Relaxed structures from a DFT study of B on O's site in Nb2O5 (C2/c)

They can include metastable forms and reference structures, such as a clean host or a free molecule. Learned potentials proposed many of the starting structures, and made any amorphous part.

A periodic cell (BNb20O49, charge +5), relaxed in HSE06 with forces of up to 0.39 eV/Å left:
70
Lattice="6.3972 -7.3394 0.0298 -7.8231 -2.4465 5.3619 -4.9713 -7.3394 -5.4214" pbc="T T T"
Nb -0.656 -13.547 -4.264
O 1.144 -13.993 -4.076
Nb -3.411 -11.011 -4.132
O -1.689 -14.943 -3.468
O -1.644 -10.162 -3.44
O -4.159 -9.476 -2.896
O -7.017 -9.944 -2.659
O -0.79 -7.548 -2.702
O -0.4 -12.743 -2.321
O -3.28 -6.921 -2.15
O -3.086 -11.899 -2.078
O 3.119 -9.508 -2.067
O 0.433 -10.374 -1.466
Nb -7.877 -8.536 -1.461
O -5.984 -12.687 -1.401
Nb -1.416 -10.948 -1.396
Nb -4.134 -8.537 -1.412
O -5.993 -7.479 -1.434
B -5.972 -6.06 -1.447
Nb -1.486 -6.067 -1.429
O 0.331 -5.42 -1.435
Nb -4.214 -13.319 -1.324
Nb 2.077 -6.081 -1.338
Nb 2.21 -10.732 -1.001
O -8.804 -11.868 -0.821
O -2.424 -9.397 -0.763
O -2.407 -14.323 -0.722
O -2.564 -4.561 -0.729
O 4.041 -6.991 -0.646
O -5.135 -5.394 -0.591
O -4.893 -14.886 -0.19
O -4.978 -9.93 -0.209
O 1.47 -7.567 -0.166
O 1.534 -2.733 -0.222
O -7.803 -9.491 0.017
O -1.47 -7.051 0.039
O -1.482 -2.226 0.036
O -7.824 -14.336 0.07
O -1.436 -11.905 0.104
O -10.287 -10.159 0.48
O -3.911 -12.488 0.596
O -3.922 -7.634 0.635
O 2.531 -5.213 0.652
O -4.023 -2.746 0.668
Nb -11.18 -8.706 1.141
Nb -8.458 -11.062 1.239
Nb -8.54 -6.109 1.241
O -6.688 -11.651 1.273
Nb -4.918 -10.943 1.279
O -0.345 -9.187 1.318
Nb -2.131 -8.559 1.316
O -6.707 -6.732 1.259
O -0.263 -4.325 1.348
Nb -2.007 -3.697 1.338
Nb 1.362 -8.376 1.44
Nb -4.908 -6.236 1.442
O -9.713 -7.569 1.933
O -3.143 -5.171 1.916
O -3.143 -10.092 1.983
O -5.622 -4.543 2.357
O -5.627 -9.51 2.548
O 0.733 -6.973 2.545
O -8.551 -5.146 2.733
O -2.145 -7.547 2.783
O -4.68 -6.964 3.243
O -4.61 -2.049 3.308
Nb -5.606 -3.682 3.907
Nb -2.775 -10.99 3.962
O -1.019 -10.359 4.037
Nb -2.782 -6.045 3.985

A periodic cell (BNb20O49, charge +4, net moment 1 μB), relaxed in HSE06 with forces of up to 0.53 eV/Å left:
70
Lattice="6.3972 -7.3394 0.0298 -7.8231 -2.4465 5.3619 -4.9713 -7.3394 -5.4214" pbc="T T T"
Nb -0.66 -13.564 -4.293
O 1.144 -13.991 -4.06
Nb -3.41 -11.015 -4.121
O -1.689 -14.95 -3.463
O -1.642 -10.158 -3.438
O -4.153 -9.475 -2.893
O -0.783 -7.545 -2.698
O -7.004 -9.924 -2.645
O -0.429 -12.746 -2.335
O -3.097 -11.894 -2.08
O 3.101 -9.523 -2.068
O -3.278 -6.93 -2.143
O 0.429 -10.37 -1.462
Nb -7.887 -8.535 -1.463
B -5.989 -6.06 -1.479
O -6 -12.704 -1.407
Nb -1.421 -10.954 -1.401
Nb -4.132 -8.534 -1.406
O -6.003 -7.475 -1.437
Nb -1.474 -6.059 -1.43
Nb 2.101 -6.032 -1.374
O 0.331 -5.402 -1.435
Nb -4.24 -13.314 -1.321
Nb 2.205 -10.748 -0.995
O -8.804 -11.861 -0.801
O -2.421 -9.401 -0.775
O -2.422 -14.319 -0.72
O 4.051 -6.998 -0.652
O -5.14 -5.388 -0.652
O -2.564 -4.569 -0.706
O -4.898 -14.892 -0.191
O -4.991 -9.919 -0.211
O 1.489 -7.544 -0.164
O 1.533 -2.73 -0.21
O -7.811 -9.485 0.021
O -1.439 -7.052 0.032
O -1.481 -2.228 0.032
O -7.818 -14.334 0.091
O -1.442 -11.897 0.103
O -10.29 -10.159 0.492
O -3.948 -12.472 0.578
O -3.87 -7.638 0.613
O 2.534 -5.213 0.663
O -4.023 -2.748 0.675
Nb -8.457 -11.06 1.242
Nb -11.18 -8.701 1.152
Nb -8.517 -6.133 1.224
O -6.693 -11.649 1.271
Nb -4.918 -10.941 1.274
O -0.337 -9.19 1.298
Nb -2.13 -8.554 1.314
O -6.791 -6.751 1.269
Nb 1.362 -8.363 1.421
Nb -4.897 -6.215 1.373
O -0.252 -4.325 1.355
Nb -2.003 -3.7 1.36
O -9.738 -7.579 1.949
O -3.147 -10.089 1.976
O -3.08 -5.151 1.96
O -5.615 -4.578 2.388
O -5.628 -9.505 2.539
O 0.733 -6.973 2.544
O -8.558 -5.133 2.732
O -2.121 -7.558 2.785
O -4.628 -6.983 3.319
O -4.611 -2.051 3.312
Nb -2.76 -11.026 3.941
Nb -5.608 -3.683 3.916
O -1.012 -10.352 4.038
Nb -2.826 -6.061 3.985

A periodic cell (BNb20O49, charge +1, net moment 2 μB), relaxed in HSE06 with forces of up to 0.63 eV/Å left:
70
Lattice="6.3972 -7.3394 0.0298 -7.8231 -2.4465 5.3619 -4.9713 -7.3394 -5.4214" pbc="T T T"
Nb -0.724 -13.493 -4.089
Nb -3.535 -11.047 -4.107
O -5.322 -6.79 -4.082
Nb -3.525 -6.175 -4.045
O -1.733 -10.109 -3.464
O -1.729 -15.008 -3.392
O -4.214 -9.526 -2.856
O 2.174 -11.972 -2.759
O -0.737 -12.469 -2.641
O -7.083 -10.014 -2.575
O -0.712 -7.653 -2.569
O -3.274 -11.92 -2.057
O 3.155 -9.426 -2.053
O -3.23 -7.016 -2.052
Nb -1.592 -10.937 -1.514
Nb -4.264 -13.443 -1.351
O -6.039 -12.778 -1.377
Nb -7.839 -8.505 -1.387
Nb -4.28 -8.498 -1.4
O -6.046 -7.827 -1.394
Nb -1.365 -6.173 -1.424
Nb 2.424 -10.962 -1.323
Nb 2.189 -6.108 -1.337
O 0.371 -5.472 -1.338
O 0.469 -10.903 -0.858
O -2.436 -14.333 -0.684
O -8.824 -11.879 -0.719
O -2.433 -9.452 -0.706
O 3.966 -7.008 -0.699
O -2.493 -4.63 -0.672
O -4.945 -10.011 -0.183
O 1.452 -2.707 -0.155
O -4.924 -14.908 -0.103
O 1.477 -7.644 -0.13
B 0.253 -11.977 0.01
O -7.84 -14.416 0.06
O -1.147 -12.089 0.141
O -7.838 -9.512 0.095
O -1.424 -7.105 0.094
O -1.466 -2.2 0.056
O -3.879 -12.493 0.615
O -10.337 -10.107 0.638
O -3.938 -7.604 0.58
O 2.448 -5.235 0.675
O -3.916 -2.797 0.693
O -6.725 -11.688 1.335
Nb -8.495 -11.056 1.252
Nb -4.909 -11.007 1.285
O -0.342 -9.237 1.349
Nb -2.118 -8.581 1.305
Nb -8.528 -6.213 1.319
O -0.349 -4.334 1.315
Nb 1.468 -8.589 1.379
O -6.822 -6.862 1.393
Nb -4.943 -6.21 1.409
Nb -2.138 -3.682 1.385
O -3.151 -10.094 1.964
O -9.567 -7.707 2.017
O -3.125 -5.185 2.004
O -5.63 -9.515 2.526
O 0.742 -7.107 2.591
O -5.648 -4.61 2.56
O -2.183 -7.578 2.775
O -8.566 -5.114 2.762
O -4.677 -6.986 3.401
O -4.622 -2.107 3.369
Nb -2.779 -10.96 3.997
Nb -2.864 -6.079 4.011
Nb -5.635 -3.624 4.035
O -1.031 -10.279 4.062

A periodic cell (BNb20O49, net moment 1 μB), relaxed in HSE06 with forces of up to 0.64 eV/Å left:
70
Lattice="6.3972 -7.3394 0.0298 -7.8231 -2.4465 5.3619 -4.9713 -7.3394 -5.4214" pbc="T T T"
Nb -0.723 -13.523 -4.126
Nb -3.536 -11.078 -4.053
O -5.34 -6.813 -4.081
Nb -3.534 -6.18 -4.027
O -1.724 -15.018 -3.4
O -1.715 -10.135 -3.418
O -4.215 -9.564 -2.845
O -0.724 -12.469 -2.65
O -7.161 -10.036 -2.653
O 2.075 -12.07 -2.643
O -0.736 -7.533 -2.63
O 3.135 -9.442 -2.069
O -3.199 -11.917 -2.041
O -3.213 -7.063 -2.009
O 0.394 -9.87 -1.896
Nb -1.172 -10.863 -1.529
Nb -4.176 -13.374 -1.351
O -6.004 -12.799 -1.377
Nb -7.811 -8.546 -1.408
O -6.014 -7.911 -1.381
Nb 1.952 -10.932 -1.285
Nb -4.224 -8.6 -1.348
Nb -1.499 -6.072 -1.332
Nb 2.107 -6.101 -1.328
O 0.319 -5.46 -1.321
O -2.417 -14.346 -0.686
O -8.832 -11.906 -0.727
O -2.325 -9.517 -0.703
O 3.945 -7.018 -0.67
O -2.572 -4.614 -0.647
O -4.921 -14.92 -0.061
O -4.847 -10.021 -0.125
O 1.457 -7.61 -0.091
B -6.139 -4.776 -0.103
O 1.468 -2.731 -0.098
O -7.838 -14.428 0.064
O -1.08 -12.106 0.098
O -7.855 -9.522 0.072
O -1.433 -7.098 0.123
O -1.529 -2.227 0.07
O -3.856 -12.533 0.628
O -3.925 -7.626 0.618
O -4.06 -2.831 0.633
O -10.337 -10.131 0.652
O 2.44 -5.247 0.685
O -6.688 -11.637 1.122
Nb -8.505 -11.037 1.32
O -0.339 -9.273 1.344
Nb -2.123 -8.61 1.321
Nb -8.558 -6.261 1.332
O -0.375 -4.354 1.338
Nb -2.17 -3.738 1.305
Nb -4.928 -11.072 1.358
Nb 1.437 -8.577 1.411
O -6.834 -6.899 1.403
Nb -4.943 -6.255 1.462
O -3.135 -10.099 1.999
O -9.628 -7.687 2.038
O -3.148 -5.224 2.012
O -5.664 -9.53 2.547
O 0.753 -7.1 2.615
O -5.665 -4.643 2.565
O -8.558 -5.149 2.746
O -2.172 -7.592 2.783
O -4.684 -7.013 3.408
O -4.663 -2.123 3.369
Nb -2.895 -11.016 3.983
Nb -2.831 -6.062 4.027
Nb -5.674 -3.644 4.045
O -1.081 -10.378 4.063

A periodic cell (BNb20O49, charge +3), relaxed in HSE06 with forces of up to 0.14 eV/Å left:
70
Lattice="6.3972 -7.3394 0.0298 -7.8231 -2.4465 5.3619 -4.9713 -7.3394 -5.4214" pbc="T T T"
Nb -0.751 -13.609 -4.304
O -5.352 -6.815 -4.096
Nb -3.569 -11.059 -4.013
Nb -3.564 -6.144 -4.041
O -1.679 -15.034 -3.395
O -1.643 -10.128 -3.335
O -4.24 -9.442 -2.817
O 2.138 -11.962 -2.746
O -7.053 -10.057 -2.69
O -0.746 -7.605 -2.551
O -0.639 -12.615 -2.544
O -3.151 -11.867 -2.051
O 3.21 -9.405 -2.109
O -3.254 -6.932 -2.072
Nb -1.453 -10.754 -1.531
Nb -7.644 -8.593 -1.459
Nb 2.25 -10.79 -1.4
Nb -4.543 -8.455 -1.364
Nb -1.594 -6.148 -1.382
Nb -4.092 -13.464 -1.343
B -0.442 -13.195 -1.327
O -5.923 -12.72 -1.278
O 0.376 -10.339 -1.291
O -6.199 -7.095 -1.268
O 0.264 -5.482 -1.333
Nb 1.932 -6.264 -1.198
O -2.45 -14.346 -0.689
O -8.775 -11.875 -0.694
O -2.671 -4.622 -0.65
O -2.446 -9.497 -0.622
O 3.995 -7.051 -0.649
O -0.922 -12.4 -0.301
O -4.927 -14.864 -0.081
O -5.054 -9.933 -0.142
O 1.451 -7.728 -0.073
O 1.526 -2.7 -0.063
O -1.484 -2.277 -0.008
O -7.808 -14.396 0.139
O -7.772 -9.44 0.128
O -1.501 -7.07 0.14
O -3.747 -12.423 0.609
O -10.302 -10.065 0.636
O -4.032 -7.576 0.656
O 2.432 -5.262 0.708
O -4.025 -2.887 0.653
O -6.714 -11.648 1.332
Nb -4.909 -10.972 1.293
Nb -8.462 -10.926 1.261
Nb -8.528 -6.2 1.25
O -0.345 -4.355 1.317
Nb -2.186 -3.759 1.29
O -0.379 -9.24 1.418
Nb -2.163 -8.531 1.35
O -6.689 -6.809 1.446
Nb 1.414 -8.709 1.498
Nb -4.931 -6.381 1.849
O -3.166 -10.035 2.015
O -9.528 -7.597 1.983
O -3.178 -5.252 2.082
O -5.629 -4.614 2.549
O -5.669 -9.534 2.59
O 0.779 -7.097 2.586
O -8.471 -5.049 2.653
O -2.192 -7.537 2.841
O -4.57 -2.161 3.34
O -4.715 -7.087 3.504
Nb -2.717 -11.013 3.956
Nb -2.669 -6.015 4.118
Nb -5.591 -3.666 4.089
O -7.385 -2.975 4.077

A periodic cell (BNb20O49, charge -3), relaxed in HSE06 with forces of up to 0.13 eV/Å left:
70
Lattice="6.3972 -7.3394 0.0298 -7.8231 -2.4465 5.3619 -4.9713 -7.3394 -5.4214" pbc="T T T"
Nb -0.771 -13.48 -4.034
Nb -3.744 -11.099 -4.019
O -5.344 -6.823 -4.05
Nb -3.565 -6.165 -4.03
O -1.778 -14.978 -3.367
O -1.716 -10.114 -3.383
O 2.147 -11.976 -2.907
O -4.244 -9.549 -2.801
O -7.312 -10.108 -2.716
O -0.688 -7.593 -2.609
O -0.74 -12.505 -2.547
O 3.227 -9.359 -2.057
O -3.271 -11.902 -2.045
O -3.224 -7.002 -2.044
Nb -7.807 -8.753 -1.559
Nb 2.041 -10.825 -1.514
Nb -1.509 -10.953 -1.398
O 0.252 -10.247 -1.417
O -6.052 -7.917 -1.424
Nb -1.367 -6.081 -1.432
O 0.424 -5.424 -1.402
Nb -4.14 -13.49 -1.289
Nb -4.265 -8.477 -1.333
Nb 2.201 -6.086 -1.309
O -5.976 -12.828 -1.233
O -2.201 -4.481 -0.924
O -2.463 -14.363 -0.705
O -8.817 -11.934 -0.662
O -2.454 -9.448 -0.716
O 3.962 -7.04 -0.632
O -4.94 -15.015 -0.159
O -4.948 -10.044 -0.173
O 1.393 -7.545 -0.118
O 1.403 -2.721 -0.054
O -7.861 -9.587 0.028
B -4.358 -4.847 0.033
O -1.471 -11.969 0.075
O -1.454 -7.022 0.106
O -1.502 -2.229 0.096
O -7.817 -14.449 0.192
O 2.396 -9.913 0.628
O -3.905 -7.761 0.641
O -3.943 -12.556 0.668
O -10.341 -10.149 0.683
O 2.418 -5.238 0.758
Nb -2.522 -3.89 1.045
Nb -8.546 -11.096 1.304
Nb -4.906 -11.019 1.321
O -0.399 -9.238 1.291
Nb -2.199 -8.538 1.318
O -6.693 -6.753 1.263
Nb -8.458 -6.19 1.259
O -0.479 -4.387 1.275
O -6.713 -11.675 1.356
Nb 1.343 -8.524 1.378
Nb -4.835 -6.095 1.477
O -9.516 -7.693 1.917
O -3.137 -10.114 1.968
O -3.061 -5.315 2.259
O -5.604 -9.489 2.533
O 0.683 -7.033 2.577
O -8.522 -5.148 2.726
O -5.643 -4.647 2.667
O -2.142 -7.635 2.859
O -4.763 -2.091 3.362
O -4.593 -7.044 3.533
Nb -2.866 -11.02 4.035
O -1.072 -10.337 4.074
Nb -2.775 -6.089 4.127
Nb -5.698 -3.642 4.123

A periodic cell (BNb20O49, charge -1), relaxed in HSE06 with forces of up to 0.12 eV/Å left:
70
Lattice="6.3972 -7.3394 0.0298 -7.8231 -2.4465 5.3619 -4.9713 -7.3394 -5.4214" pbc="T T T"
Nb -0.719 -13.53 -4.149
O -5.344 -6.825 -4.079
Nb -3.523 -11.066 -4.049
Nb -3.537 -6.172 -4.01
O -1.723 -15.004 -3.393
O -1.691 -10.135 -3.405
O -4.2 -9.568 -2.832
O -0.737 -12.472 -2.668
O 2.09 -12.109 -2.628
O -7.139 -10.014 -2.639
O -0.73 -7.544 -2.647
O 3.166 -9.425 -2.07
O -3.217 -11.924 -2.043
O -3.203 -7.088 -2.001
O 0.396 -9.863 -1.768
Nb -1.145 -10.894 -1.521
O -6.021 -12.805 -1.388
Nb -7.808 -8.532 -1.411
O -6.012 -7.905 -1.382
Nb 2.113 -6.071 -1.352
Nb -4.198 -13.371 -1.349
Nb -4.222 -8.621 -1.318
Nb -1.498 -6.071 -1.335
O 0.318 -5.45 -1.337
Nb 1.901 -11.032 -1.208
O -2.428 -14.343 -0.681
O -8.837 -11.909 -0.746
O -2.333 -9.535 -0.68
O 3.945 -7.011 -0.671
O -2.524 -4.622 -0.631
O -4.932 -14.924 -0.053
O -4.871 -10.026 -0.103
O 1.456 -7.58 -0.089
B -6.167 -4.894 -0.091
O 1.472 -2.717 -0.098
O -7.836 -14.425 0.056
O -1.099 -12.117 0.118
O -7.846 -9.519 0.064
O -1.418 -7.112 0.118
O -1.498 -2.213 0.078
O -3.891 -12.539 0.63
O -10.343 -10.131 0.638
O -3.928 -7.607 0.599
O 2.44 -5.229 0.681
O -4.018 -2.777 0.657
O -6.714 -11.659 1.158
Nb -8.525 -11.025 1.292
O -0.338 -9.273 1.343
Nb -2.121 -8.616 1.299
Nb -8.548 -6.275 1.329
O -0.355 -4.346 1.339
Nb -2.146 -3.708 1.31
Nb -4.943 -11.101 1.388
Nb 1.438 -8.564 1.396
O -6.841 -6.881 1.377
Nb -4.923 -6.16 1.371
O -3.146 -10.092 1.991
O -9.628 -7.711 2.04
O -3.133 -5.182 1.99
O -5.677 -9.525 2.549
O -5.653 -4.629 2.538
O 0.745 -7.102 2.622
O -8.547 -5.145 2.742
O -2.181 -7.583 2.763
O -4.678 -7.006 3.385
O -4.661 -2.115 3.378
Nb -2.926 -11.041 3.961
O -1.08 -10.376 4.032
Nb -2.858 -6.078 4.002
Nb -5.693 -3.63 4.032

A periodic cell (BNb20O49, charge -1), relaxed in HSE06 with forces of up to 0.17 eV/Å left:
70
Lattice="6.3972 -7.3394 0.0298 -7.8231 -2.4465 5.3619 -4.9713 -7.3394 -5.4214" pbc="T T T"
Nb -0.724 -13.527 -4.14
O -5.347 -6.824 -4.087
Nb -3.532 -11.065 -4.041
Nb -3.543 -6.173 -4.019
O -1.724 -15.013 -3.399
O -1.695 -10.137 -3.402
O -4.199 -9.562 -2.828
O -0.73 -12.475 -2.656
O 2.09 -12.089 -2.683
O -7.147 -10.029 -2.649
O -0.727 -7.541 -2.65
O 3.193 -9.402 -2.086
O -3.218 -11.926 -2.041
O -3.201 -7.076 -2.014
O 0.374 -9.838 -1.755
Nb -1.147 -10.886 -1.517
Nb -4.196 -13.376 -1.352
O -6.019 -12.803 -1.386
Nb -7.811 -8.538 -1.418
O -6.016 -7.91 -1.387
Nb 1.927 -10.992 -1.274
Nb -4.217 -8.607 -1.311
Nb -1.495 -6.081 -1.336
Nb 2.111 -6.08 -1.34
O 0.32 -5.453 -1.333
O -2.418 -14.34 -0.682
O -8.829 -11.912 -0.739
O -2.335 -9.533 -0.683
O 3.941 -7.007 -0.665
O -2.538 -4.636 -0.639
O -4.927 -14.924 -0.061
O -4.871 -10.026 -0.111
O 1.457 -7.589 -0.084
B -6.157 -4.86 -0.062
O 1.47 -2.716 -0.087
O -7.839 -14.428 0.061
O -1.092 -12.094 0.131
O -7.843 -9.521 0.063
O -1.401 -7.111 0.118
O -1.509 -2.22 0.075
O -3.876 -12.539 0.629
O -10.336 -10.127 0.644
O -3.892 -7.632 0.586
O -4.037 -2.807 0.644
O 2.437 -5.231 0.687
O -6.71 -11.657 1.164
Nb -8.525 -11.024 1.29
O -0.341 -9.272 1.346
Nb -2.132 -8.609 1.302
Nb -8.552 -6.27 1.332
O -0.367 -4.346 1.34
Nb -2.162 -3.72 1.299
Nb -4.939 -11.09 1.379
Nb 1.435 -8.58 1.396
O -6.841 -6.899 1.391
Nb -4.942 -6.189 1.398
O -3.139 -10.095 1.992
O -9.621 -7.703 2.033
O -3.146 -5.207 1.989
O -5.673 -9.526 2.55
O 0.75 -7.107 2.621
O -5.668 -4.63 2.564
O -8.544 -5.153 2.747
O -2.18 -7.583 2.772
O -4.689 -7.011 3.399
O -4.655 -2.115 3.371
Nb -2.919 -11.029 3.967
O -1.086 -10.367 4.04
Nb -2.855 -6.078 4.008
Nb -5.696 -3.629 4.036

A periodic cell (BNb20O49, charge +3), relaxed in HSE06 with forces of up to 0.46 eV/Å left:
70
Lattice="6.3972 -7.3394 0.0298 -7.8231 -2.4465 5.3619 -4.9713 -7.3394 -5.4214" pbc="T T T"
Nb -0.706 -13.507 -4.088
Nb -3.442 -11.034 -4.112
O -5.32 -6.81 -4.114
Nb -3.55 -6.112 -4.072
O -1.752 -15.049 -3.421
O -1.704 -10.132 -3.443
O -4.212 -9.532 -2.949
O 2.134 -12.006 -2.796
O -7.154 -10.062 -2.658
O -0.745 -12.521 -2.612
O -0.742 -7.607 -2.61
O 3.145 -9.439 -2.065
O -3.222 -7.022 -2.085
O -3.226 -11.901 -2.046
Nb -4.214 -8.564 -1.458
O -6.023 -12.766 -1.372
Nb -1.409 -10.995 -1.381
Nb 2.254 -10.921 -1.4
Nb -7.793 -8.522 -1.419
O -6.009 -7.898 -1.418
Nb -1.46 -6.134 -1.401
O 0.341 -5.487 -1.356
Nb -4.221 -13.345 -1.318
O 0.415 -10.472 -1.285
Nb 2.103 -6.165 -1.292
O -8.843 -11.894 -0.753
O -2.452 -14.354 -0.745
O -2.431 -9.462 -0.738
O 3.964 -7.036 -0.709
O -2.579 -4.622 -0.665
O -4.946 -14.928 -0.161
O -4.935 -10.069 -0.23
O 1.479 -2.758 -0.212
O 1.484 -7.705 -0.149
O -7.856 -14.434 0.057
O -1.474 -11.968 0.101
O -7.844 -9.535 0.055
O -1.446 -7.1 0.085
O -1.63 -2.252 0.076
O -3.948 -7.692 0.545
O -3.942 -12.566 0.631
O -10.353 -10.121 0.582
O 2.454 -5.269 0.658
O -4.253 -3.077 0.789
O -6.737 -6.76 1.211
B -4.876 -4.244 1.246
O -6.718 -11.686 1.331
Nb -8.482 -11.051 1.272
Nb -4.936 -10.978 1.283
Nb -2.137 -8.626 1.292
Nb -8.578 -6.139 1.279
O -0.289 -4.385 1.342
Nb -2.033 -3.778 1.339
O -0.372 -9.253 1.383
Nb 1.355 -8.427 1.5
Nb -4.947 -6.447 1.507
O -3.161 -10.143 1.987
O -9.571 -7.655 1.952
O -3.162 -5.245 1.99
O -5.568 -4.434 2.402
O -5.636 -9.477 2.503
O 0.679 -7.018 2.539
O -2.242 -7.587 2.746
O -8.567 -5.164 2.769
O -4.732 -6.966 3.384
O -4.7 -2.087 3.37
Nb -2.861 -10.986 4.012
Nb -2.84 -6.076 4.02
O -7.449 -3.038 4.041
Nb -5.648 -3.537 4.178

A periodic cell (BNb20O49, charge -2, net moment 1 μB), relaxed in HSE06 with forces of up to 0.19 eV/Å left:
70
Lattice="6.3972 -7.3394 0.0298 -7.8231 -2.4465 5.3619 -4.9713 -7.3394 -5.4214" pbc="T T T"
Nb -0.735 -13.492 -4.053
O -5.327 -6.808 -4.065
Nb -3.533 -6.16 -4.066
Nb -3.604 -11.025 -4.007
O -1.746 -15.007 -3.387
O -1.724 -10.118 -3.392
O 2.144 -11.924 -2.991
O -4.205 -9.505 -2.775
O -7.209 -10.065 -2.684
O -0.745 -12.508 -2.569
O -0.731 -7.578 -2.597
O -3.227 -6.972 -2.06
O -3.249 -11.894 -2.022
O 3.263 -9.351 -2.028
Nb 2.034 -10.85 -1.559
Nb -1.504 -10.98 -1.367
O 0.268 -10.259 -1.401
Nb -7.859 -8.571 -1.43
O -6.083 -7.937 -1.424
Nb -1.436 -6.037 -1.386
Nb -4.228 -13.46 -1.338
O -6.015 -12.806 -1.318
Nb -4.252 -8.434 -1.302
Nb 2.158 -6.087 -1.285
O 0.364 -5.416 -1.347
O -2.46 -4.541 -0.762
O -2.462 -14.356 -0.709
O -8.805 -11.908 -0.696
O -2.433 -9.452 -0.709
O 3.973 -7.006 -0.628
B -4.767 -5.176 -0.259
O -4.92 -14.996 -0.195
O -4.95 -10.029 -0.155
O 1.45 -7.6 -0.124
O 1.449 -2.704 -0.074
O -1.448 -11.976 0.109
O -7.854 -9.554 0.057
O -1.448 -7.045 0.096
O -1.43 -2.191 0.114
O -7.818 -14.412 0.16
O -3.962 -2.727 0.615
O -3.966 -12.549 0.652
O -10.328 -10.137 0.653
O -3.879 -7.808 0.666
O 2.42 -5.216 0.759
Nb -8.541 -11.061 1.319
Nb -4.906 -11.006 1.331
O -0.339 -9.251 1.308
Nb -2.143 -8.572 1.332
O -6.815 -6.848 1.295
Nb -8.524 -6.165 1.295
O -0.416 -4.311 1.337
Nb -2.281 -3.761 1.272
O -6.715 -11.653 1.385
Nb 1.431 -8.601 1.364
Nb -4.95 -6.239 1.431
O -3.113 -10.113 1.975
O -9.574 -7.682 1.95
O -3.078 -5.283 2.1
O -5.611 -9.474 2.555
O 0.734 -7.065 2.571
O -5.629 -4.685 2.612
O -2.137 -7.621 2.843
O -8.521 -5.149 2.773
O -4.684 -2.117 3.338
O -4.602 -7.051 3.549
Nb -2.855 -10.991 4.042
O -1.036 -10.333 4.033
Nb -2.844 -6.098 4.077
Nb -5.669 -3.652 4.053

A periodic cell (BNb20O49, charge +2, net moment 1 μB), relaxed in HSE06 with forces of up to 0.63 eV/Å left:
70
Lattice="6.3972 -7.3394 0.0298 -7.8231 -2.4465 5.3619 -4.9713 -7.3394 -5.4214" pbc="T T T"
Nb -0.732 -13.48 -4.081
Nb -3.546 -11.046 -4.103
O -5.324 -6.786 -4.099
Nb -3.541 -6.177 -4.059
O -1.732 -10.109 -3.457
O -1.73 -15.01 -3.403
O -4.218 -9.526 -2.859
O 2.192 -11.961 -2.784
O -0.729 -12.465 -2.63
O -7.098 -10.044 -2.583
O -0.714 -7.649 -2.569
O -3.263 -11.916 -2.05
O 3.177 -9.413 -2.064
O -3.227 -7.004 -2.062
Nb -1.579 -10.931 -1.505
Nb -4.247 -13.45 -1.368
O -6.029 -12.766 -1.378
Nb -7.841 -8.514 -1.39
Nb -4.277 -8.498 -1.41
O -6.044 -7.845 -1.416
Nb -1.372 -6.186 -1.42
Nb 2.44 -10.95 -1.347
Nb 2.166 -6.13 -1.305
O 0.37 -5.47 -1.349
O 0.498 -10.92 -0.837
O -2.422 -14.328 -0.697
O -8.822 -11.878 -0.723
O -2.429 -9.446 -0.694
O 3.963 -7.001 -0.694
O -2.498 -4.63 -0.686
O -4.932 -10.011 -0.176
O -4.914 -14.899 -0.11
O 1.469 -7.653 -0.142
O 1.449 -2.705 -0.144
O -7.848 -14.412 0.05
B 0.264 -11.965 0.054
O -7.835 -9.513 0.093
O -1.433 -7.102 0.102
O -1.476 -2.208 0.061
O -1.13 -12.08 0.164
O -3.83 -12.502 0.634
O -10.334 -10.103 0.641
O -3.975 -7.591 0.591
O 2.448 -5.238 0.671
O -3.917 -2.802 0.681
O -6.716 -11.68 1.342
Nb -8.502 -11.057 1.253
Nb -4.918 -10.987 1.299
Nb -2.102 -8.594 1.315
O -6.737 -6.866 1.334
Nb -8.592 -6.173 1.316
O -0.36 -4.342 1.315
O -0.335 -9.24 1.364
Nb 1.483 -8.6 1.38
Nb -2.151 -3.699 1.375
Nb -4.994 -6.281 1.478
O -3.139 -10.101 1.975
O -9.532 -7.68 1.999
O -3.197 -5.209 1.973
O -5.62 -9.502 2.529
O 0.744 -7.101 2.574
O -5.679 -4.617 2.579
O -2.198 -7.571 2.773
O -8.556 -5.144 2.767
O -4.716 -6.958 3.374
O -4.622 -2.105 3.357
Nb -2.789 -10.938 4.023
Nb -2.84 -6.067 4.012
Nb -5.634 -3.624 4.041
O -1.04 -10.284 4.071
